Simulation summary

ordered Mg0.25Cd0.25Hg0.5Se (P3m1) was studied in HSE06 hybrid DFT, where its calculated band gap equals 0.6 eV.
Within DFT (PBEsol), GeSn11 (P31m) (+1.5% shear strain between [0001] and [1-100]) is found to have a calculated band gap of 0.0 eV.
α-tungsten hexachloride (+6.75% shear, axes [1-100] and [11-20]) was studied in N12-SX, where its calculated band gap equals 2.8 eV.
A 2D sheet of ordered NbSSe0.5Te0.5 was studied in HSEsol, where its calculated band gap equals 0.0 eV.
Within PBE0, C6N6Se3 (P21) (at 2 GPa) is found to have a calculated band gap of 1.9 eV.
CdSiSe (P3m1) (at 1 GPa) was studied in MS2, where its calculated band gap equals 0.0 eV.
Mo3S3SeTe2 (Cm) was studied in sX-LDA, where its calculated band gap equals 0.9 eV.
Cu2CdGeSe2Te2 (P1) (P1 ordering, 67% unlike pairs) was studied in AM05 (remark: doubtful: the gap is so narrow that the bands may be crossed or inverted), where its calculated band gap equals 0.0 eV.
A15 Ta3Au was studied in TPSS, where its calculated band gap equals 0.0 eV. As measured, it has a band gap of 0 eV (A15, a metal, no gap).
Ge5Si10C (P3m1) was studied in vdW-DF2, where its calculated band gap equals 0.0 eV.
Ba2LaTaO6 (R-3) (+1.5% [1-100] uniaxial strain, lateral dimensions fixed) was studied in GW (G0W0 from PBE) (remark: doubtful: the cells may differ in a second way, such as a distortion that only some of them made, so their differences needn't come from the stated change), where its calculated band gap equals 4.9 eV.
Within HSE06 hybrid DFT, Zr3HfCN3 (P4/mmm) is found to have a calculated band gap of 0.0 eV.
Within HSE06 hybrid DFT, LaNd2SnO (P4/mmm) (-1% biaxial strain in the (001) plane) is found to have a calculated band gap of 0.0 eV.
Within DFT (PBEsol), Nb6Mo5Ti (Immm) is found to have a calculated band gap of 0.0 eV.
Within HSEsol, germanium diphosphide (GeP2) (Pa-3) is found to have a calculated band gap of 0.0 eV.
TiIrRhCd (F-43m) was studied in HSE06 hybrid DFT, where its calculated band gap equals 0.0 eV.
Within AK13, Al4B3P3As4 (R3m) is found to have a calculated band gap of 0.9 eV.
Within DFT (PBEsol), dicobalt phosphide (Co2P) (I4/mmm) is found to have a calculated band gap of 0.0 eV.
Within rev-vdW-DF2, ordered GaOCl0.5Br0.5 (Pmm2) is found to have a calculated band gap of 2.4 eV.
Sb2Se2Te (R-3m) was studied in B3LYP+SOC, where its calculated band gap equals 1.0 eV.
Within GAM, WSSe (P3m1) (P3m1 ordering, 20% unlike pairs) is found to have a calculated band gap of 0.8 eV. In the lab, WSSe (R3m) shows an optical gap of 1.77 eV (film, 1 layer, 295 K, micro-photoluminescence peak).
Within HSE12, CdZn2STe2 (C222) ((001)-plane biaxial strain: +2%) is found to have a calculated band gap of 0.9 eV.
ordered In0.75Ga0.25P0.25As0.75 (Cm) was studied in r2SCAN meta-GGA, where its calculated band gap equals 0.3 eV.
Within r2SCAN meta-GGA, a 2D sheet of ZrSnSSe3 (uniaxial strain ε_yy = +1%, y in-plane and ⊥ shortest lattice vector) is found to have a calculated band gap of 0.3 eV.
Within DFT-LDA, BaCF (C2/m) (+4.5% shear, axes [100] and [010]) is found to have a calculated band gap of 3.0 eV.
FeCo3Pt (P21/m) (-1.5% biaxial strain in the (001) plane) was studied in HSE06 hybrid DFT, where its calculated band gap equals 0.0 eV.
Within r2SCAN meta-GGA, hexagonal ditantalum nitride (P-31m) ((0001)-plane biaxial strain: +0.75%) is found to have a calculated band gap of 0.0 eV. Measurements on unstrained Ta2N (phase not stated) find a band gap of 0 eV (metallic, no gap).
TaW3 (Immm) ((100)-plane biaxial strain: +1.5%) was studied in WC, where its calculated band gap equals 0.0 eV.
PtVMoTe6 (Cm) was studied in HSE06 hybrid DFT, where its calculated band gap equals 0.0 eV.
Be3Zn2CdSe3Te3 (Cm) was studied in HSE06 hybrid DFT, where its calculated band gap equals 1.8 eV.
Mg3HfTi2Ag6 (Cmmm) (uniaxial strain ε = -2% along [100]) was studied in HISS, where its calculated band gap equals 0.0 eV.
Within r2SCAN meta-GGA, nickel (Ni) (uniaxial strain ε = -0.75% along [111]) is found to have a calculated band gap of 0.0 eV. As measured, unstrained Ni (Fm-3m) has a band gap of 0 eV (a metal, no gap).